1. pyrite-type TiO2 (space group Pa-3): DFT-PBEsol calculated electronic band gap 1.45 eV [experimental value: TiO2 (anatase, I41/amd): band gap = 3.2 eV (bulk)]
2. FeCo (space group P-6m2): DFT-r2SCAN calculated electronic band gap 0.00 eV [experimental value: FeCo (phase not stated): band gap = 0 eV (metallic, no gap)]
3. Cd3MgSe3Te (space group P3m1), uniaxially strained by +0.5% along [11-20]: RPBE calculated electronic band gap 0.87 eV
4. La2MgTl (space group Fm-3m): LDA (VWN) calculated electronic band gap 0.00 eV
5. WBiBr (space group P-6m2): DFT-PBE calculated electronic band gap 0.00 eV
6. SrC2N2Se2 (space group C2/c): HSE06@PBE calculated electronic band gap 4.44 eV
7. InGaAs2 (space group P3m1), biaxial ε∥ = +1.6%, (0001) plane: PBEsol+D3 calculated electronic band gap 0.00 eV [experimental value: Ga0.5In0.5As (alloy, F-43m): band gap = 0.72 eV (polycrystal, 300 K, direct, n = 5e16 to 2.5e18 cm-3, photoconductivity)]
8. Ga2TeSe (space group P-3m1), +1.5% uniaxial strain along [1-100], other dimensions held: PBE0 calculated electronic band gap 1.69 eV [experimental value: GaTe0.5Se0.5 (alloy, monoclinic, C2/m): band gap = 1.8 eV (nanostructure, photoluminescence)]